Compound; Symmetry; System; expt.; Functional; Result
WMo4; Fmmm; -; -; LDA; "cell parameter a 3.120 Å; length of lattice vector b 4.412 Å; length of lattice vector c 22.03 Å; theoretical density 12.43 g/cm3; mean NN distance 2.697 Å; separation of the closest pair of atoms 2.694 Å"
PbSnO2; P4/nmm; N substituting for O (next to 4 Pb), under +1.6% of biaxial strain in the (001) plane, 25% N; -; PBE+D3(BJ); "cell parameter a 3.994 Å; length of lattice vector c 9.566 Å; doped-site bond distance d_avg, averaged over the 4 nearest neighbours 2.301 Å; volume change per atom -0.988 %"
InScZnO4; No. 160; -; -; PBEsol; "cell parameter a 3.392 Å; length of lattice vector c 26.36 Å; theoretical density 5.482 g/cm3; mean NN distance 2.025 Å; separation of the closest pair of atoms 1.959 Å"
zinc chloride; No. 137; Ga incorporated on the Zn sublattice, 1 of 8 replaced; -; PBE+D3(BJ); "cell parameter a 3.711 Å; length of lattice vector c 10.69 Å; doped-site bond distance d_avg, averaged over the 4 nearest neighbours 2.449 Å; volume change per atom 2.112 %"
tetragonal PbTiO3; P4mm; N substituting for O (next to 2 Ti), 1 in 18; -; PBEsol; "cell parameter a 3.881 Å; doped-site bond distance d_avg, averaged over the 2 nearest neighbours 1.999 Å; volume change per atom -0.092 %"
beta-TaNO; No. 14; -; a = 4.967, b = 5.035, c = 5.183 Å (baddeleyite (monoclinic), 300 K, powder XRD, on the paper's own axes); r2SCAN; "cell parameter a 4.979 Å; length of lattice vector b 5.043 Å; length of lattice vector c 5.195 Å; lattice angle β of the conventional cell 99.57 deg"
B20 rhodium silicide; -; -; a = 4.685 Å (FeSi type); r2SCAN; cell parameter a 4.686 Å
body-centered cubic niobium; -; -; a = 3.3 Å (bcc, 293 K), density 8.57 g/cm³ (bc cubic, 293 K); PBEsol; "cell parameter a 3.270 Å; theoretical density 8.826 g/cm3; mean NN distance 2.832 Å; mean bond length at the Nb site for 8-fold coordination 2.832 Å"
H2FeO2; P-3m1; -; a = 3.258, c = 4.605 Å (hexagonal), density 3.4 g/cm³ (hexagonal, 298 K); rev-vdW-DF2; "cell parameter a 3.170 Å; length of lattice vector c 4.613 Å; theoretical density 3.716 g/cm3; mean NN distance 1.209 Å; average layer spacing d_avg 4.613 Å"
HfTiSbP; P63mc; C substituting for P, 1 in 8; -; PBE; "cell parameter a 3.688 Å; length of lattice vector c 12.96 Å; doped-site bond distance d_avg, averaged over the 6 nearest neighbours 2.286 Å; volume change per atom -1.833 %"
ordered GeS0.5Se0.5; No. 6; -; -; rev-vdW-DF2; "cell parameter a 8.662 Å; length of lattice vector b 3.794 Å; length of lattice vector c 10.84 Å; theoretical density 4.779 g/cm3; mean NN distance 2.495 Å; lattice angle β of the conventional cell 90.13 deg"
ordered Sn0.5Ge0.125Si0.375; No. 160; biaxially strained by +1% in the (0001) plane; -; PBEsol; "cell parameter a 4.266 Å; length of lattice vector c 42.05 Å"